Simulation summary

crystal	symmetry	case	expt.	method	remark	result
rhombohedral LaH<sub>2</sub>Br	R-3m, No. 166	under an applied pressure of 4.5 GPa	-	HISS	-	calculated bandgap energy 3.65 eV
monoclinic MgSr<sub>5</sub>Se<sub>5</sub>S	Cm, No. 8	-	-	PBEsol+D3(BJ)	doubtful: it includes the strain energy of another functional's geometry	mixing enthalpy with respect to C2/m Sr<sub>5</sub>MgS<sub>6</sub> and C2/m Sr<sub>5</sub>MgSe<sub>6</sub> 5.066 meV per atom
tetragonal ZnFe<sub>2</sub>NiN	P4/mmm, No. 123	-	-	r²SCAN	-	electronic DOS in a window of about ±0.2 eV centered on the Fermi energy 0.472 states/eV per atom; degree of spin polarisation around E<sub>F</sub> -61.25 %; max. atomic spin moment m<sub>s</sub> 2.473 μ_B
Bi2InTe2Se2Cl	Cm	-	-	r²SCAN	doubtful: it relaxed to a cell whose proportions differ from the given one's by over 8%	polycrystalline longitudinal sound velocity 2.396 km/s; transverse sound velocity v<sub>t</sub> of the polycrystalline aggregate 1.232 km/s; θ<sub>D</sub> from elastic constants 130.6 K
orthorhombic Co<sub>2</sub>LuB<sub>2</sub>	Fddd, No. 70	-	-	r²SCAN	-	heat of formation -0.49 eV/atom
hexagonal Au<sub>3</sub>Ta	P-6m2, No. 187	-	-	MACE-MPA-0 (machine-learned potential)	-	volume per atom 18.0 Å3/atom
triclinic ordered Mg<sub>0.5</sub>Zn<sub>0.5</sub>SiSb<sub>1.5</sub>P<sub>0.5</sub>	P1, No. 1	-	-	HSE06	-	volume per atom 26.3 Å3/atom
Ge2Si	P-3m1	-1.5% biaxial strain in the (0001) plane	-	PBEsol	-	volume per atom 21.3 Å3/atom
triclinic Ag<sub>3</sub>LiCs<sub>2</sub>Cl<sub>4</sub>I<sub>2</sub>	P1, No. 1	-	-	HSE06	-	calculated bandgap energy 3.85 eV
HgAlSCl	P3m1	-	-	PET-MAD-S 1.6+D3(BJ) (machine-learned potential)	-	heat of formation -1.10 eV/atom
B5N2SbPAs	Cm	-	-	HSE06	-	heat of formation 0.07 eV/atom
orthorhombic Pd<sub>2</sub>Ta	Cmcm, No. 63	under biaxial strain of -0.8% in the (001) plane	unstrained Pd2Ta (Immm): volume = 15.36 Å³/atom (diffraction)	r²SCAN	-	volume per atom 15.6 Å3/atom